## TiTaGe2Si2 (space group C2), (100) surface, 6.4 Å thick film
WC results
mean density of states in a window of roughly ±0.2 eV centred on EF: 0.553 states/eV per atom

## MgCdZn2O4 (space group I-42m)
SevenNet-0 (machine-learned potential) results
atomic volume: 13.4 Å3/atom

## InGaN2 (space group P3m1)
revTPSS results
calculated energy of the lowest unoccupied state relative to the highest occupied state: 0.072 eV

## orthorhombic PtSi (space group Pnma), (010) surface, 3.6 Å film
DFT (LDA) results
workfunction: 5.14 eV
lab value: PtSi (Pnma): work function = 4.97 eV

## Si6GeC2Sn3 (space group Cm)
SevenNet-0 (machine-learned potential) results
remark: doubtful: it relaxed to a cell whose proportions differ from the given one's by over 8%
formation energy from the elements: 0.31 eV per atom

## MoSSe (space group P-3m1), sheet, 3 layers
DFT (LDA) results
remark: doubtful
E_vac − E_CBM: 4.89 eV

## TaNbAl6 intermetallic (space group P4/mmm), neutral missing Nb atom, 32-atom cell, chemical potentials of the pure elements
DFT (LDA) results
remark: doubtful: it includes the strain energy of another functional's geometry
E_f: 2.72 eV

## Sn4S4Te3Se (space group P3m1)
DFT-PBEsol results
remark: doubtful: it includes the strain energy of another functional's geometry
formation energy from the elements: -0.24 eV per atom

## chromium molybdenum tungsten nitride Cr2MoWN4 (space group Fmm2)
PW91 results
remark: doubtful
mean density of states in a window of roughly ±0.4 eV centred on EF: 0.672 states/eV per atom

## MnP-type WP (space group Pnma)
PET-OMat-S (machine-learned potential) results
formation energy from the elements: -0.36 eV per atom

## SnGePBr, free-standing 2D crystal
HSEsol results
calculated energy band gap: 1.23 eV

## Fe3Co2 intermetallic (space group Fmmm)
DFT-PBEsol results
atomic volume: 11.0 Å3/atom

## scandium copper indium oxide ScCu3In2O6 (space group C2/m), O-site N (site 1 of 2), 1 out of 18
DFT-PBEsol results
substitution energy: 3.99 eV

## In3GaTeSe3 (space group P3m1), Se-site I (site 1 of 3), 1 out of 12
PBE+D3(BJ) results
remark: doubtful
substitution energy: 0.43 eV

## ZrTiSe4, Al substituting for Ti in a sheet, under +0.5% of biaxial strain in its plane, 25% Al
GFN1-xTB (tight binding) results
mean density of states in a window of roughly ±0.4 eV centred on EF: 0.854 states/eV per atom

## C49 TiSi2 (space group Cmcm), (001) surface, 3.5 Å film
DFT (LDA) results
mean nearest-neighbour distance: 2.420 Å
geometric slab thickness excluding atomic radii: 1.963 Å
separation of the closest pair of atoms: 2.338 Å

## lithium magnesium manganese oxide LiMg6MnO8 (space group P4/mmm), O-site H (next to 6 Mg), 1 out of 16
DFT-PBEsol results
mean density of states in a window of roughly ±0.4 eV centred on EF: 0.081 states/eV per atom
degree of spin polarisation around EF: 63.06 %
total magnetization of the cell: 8.909 μ_B
largest local spin magnetic moment μ_spin: 3.565 μ_B

## lithium copper bromide LiCuBr2 (space group P-4m2), free-standing 2D crystal, 1 monolayer
PBE+D3(BJ) results
energy of cleavage: 0.29 J/m2

## Sr3Zn6Sb5As (space group P31m)
PET-OMAD-S (machine-learned potential) results
shear sound speed (polycrystalline): 1.661 km s⁻¹
Debye temperature from elastic constants: 188.8 K

## silver bismuth oxide AgBiO2 (space group C2/m), (010) surface, 5.3 Å thick film
DFT-PBEsol results
E_vac − E_CBM: 3.51 eV

## zinc-blende ScN (space group F-43m), neutral missing N atom, supercell size: 32 atoms
DFT-PBEsol results
total magnetization of the cell: 0.998 μ_B
largest local spin magnetic moment μ_spin: 0.023 μ_B

## NbOI2 (space group C2), free-standing 2D crystal, 3L
r2SCAN+D3(BJ) results
E_vac − E_CBM: 4.36 eV

## chalcopyrite AgAlSe2 (space group I-42d)
DFT-PBEsol results
calculated energy band gap: 1.08 eV
lab value: band gap = 2.55 eV

## indium gallium phosphide InGa3P4 (space group Cm), (010) surface, 7.8 Å thick film
PBE0@PBE results
E_vac − E_CBM: 3.50 eV